PET-OMat-S (machine-learned potential) predicts that ordered Sn0.375Ge0.375Si0.25 in P3m1 (at 1.5 GPa) has an average volume per atom of 26.5 Å^3/atom. r²SCAN+D3(BJ) gives rock-salt AgCl an average volume per atom of 20.8 Å^3/atom. In the lab, it shows a volume of 21.33 Å³/atom (diffraction). PET-OMat-S+D3(BJ) (machine-learned potential) predicts that ordered Ge0.5Si0.5O2 in Cmmm (+1.5% biaxial strain in the (001) plane) has an average volume per atom of 8.9 Å^3/atom. LDA+U gives CuGaCl4 (copper gallium chloride) in Cmmm (at 6 GPa) an average volume per atom of 17.6 Å^3/atom. As measured, CuGaCl4 (P-42c) at ambient pressure has a volume of 24.90 Å³/atom (288 K, diffraction).